{"compound": "tetragonal RbNdTe₄", "space_group": "P4/nbm, tetragonal", "method": "DFT (r2SCAN)", "remark": "4f moments left out", "net moment [μB/atom]": 0.00}
{"compound": "cubic MnPtBe₄", "space_group": "F4̄3m, cubic", "method": "DFT (r2SCAN)", "net moment [μB/atom]": 0.00}
{"compound": "TlBiP2S6", "space_group": "P21", "expt.": "band gap 1.81 eV (optical)", "method": "r2SCAN+rVV10", "theoretical band gap [eV]": 2.05}
{"compound": "tetragonal CsV₂HS₂", "space_group": "P4/mmm, tetragonal", "system": "element: V", "method": "PBEsol+U+V", "mean U by linear response [eV]": 5.54, "mean V to the ligands by linear response [eV]": 0.28, "d share of the valence-band top by PBEsol+U+V [%]": 32}
{"compound": "monoclinic NH₂TeF₅", "space_group": "P2₁, monoclinic", "method": "r2SCAN+D4", "lattice energy [kJ/mol]": 70.3}
{"compound": "tetragonal VNi₂Be₃Si", "space_group": "P4/nmm, tetragonal", "method": "r2SCAN+rVV10", "net moment [μB/atom]": 0.00}
{"compound": "cubic Tc₃AlC", "space_group": "Pm3̄m, cubic", "method": "DFT (r2SCAN)", "net moment [μB/atom]": 0.00}
{"compound": "rhombohedral KPdCrF₆", "space_group": "R3̄m, rhombohedral", "method": "r2SCAN+U", "energy of formation [eV/atom]": -2.48}
{"compound": "LiTlCoS2", "space_group": "Imma", "system": "transition: Néel", "method": "r2SCAN fit to orders", "mean-field Néel temperature by the fit to orders [K]": 540, "Curie-Weiss temperature by the fit to orders [K]": -605, "magnon bandwidth by the fit to orders [meV]": 85, "magnon speed by the fit to orders [km/s]": 35.6}
{"compound": "monoclinic CaV₂SiO₆", "space_group": "Cc, monoclinic", "method": "r2SCAN+U", "largest atomic moment [μB]": 1.59, "magnetisation [T]": 0.40, "lead of parallel spins over the best other order [meV per magnetic atom]": 2}
{"compound": "monoclinic LiCu₂RhCl₆", "space_group": "C2, monoclinic", "method": "r2SCAN+rVV10", "density [g/cm³]": 3.89, "energy above competing phases [meV/atom]": -10, "cohesive energy [eV/atom]": 3.42}
{"compound": "rhombohedral FeV(BO₃)₂", "space_group": "R3̄, rhombohedral", "system": "start: HSE06", "method": "G0W0@HSE06", "band gap by G0W0 from HSE06 [eV]": 3.13, "least direct gap within one spin by G0W0 from HSE06 [eV]": 3.29, "splitting of the conduction edge between the spins by G0W0 from HSE06 [eV]": 1.81, "splitting of the valence edge between the spins by G0W0 from HSE06 [eV]": 1.60}
{"compound": "spinel mercury chromite", "method": "DFT (PBE)", "shear modulus [GPa]": 44, "Young's modulus [GPa]": 120}
{"compound": "hexagonal Li₃BSe₃", "space_group": "P6₃/m, hexagonal", "method": "DFT (PBE)", "net moment [μB/atom]": 0.00}
{"compound": "tetragonal NbRe₂", "space_group": "I4/mmm, tetragonal", "method": "DFT (r2SCAN)", "density [g/cm³]": 16.33, "cohesive energy [eV/atom]": 7.25, "states at Fermi level [per eV per atom]": 0.67}
{"compound": "tetragonal MoFe₆Al", "space_group": "P4/mmm, tetragonal", "method": "DFT (r2SCAN)", "theoretical band gap [eV]": 0.00}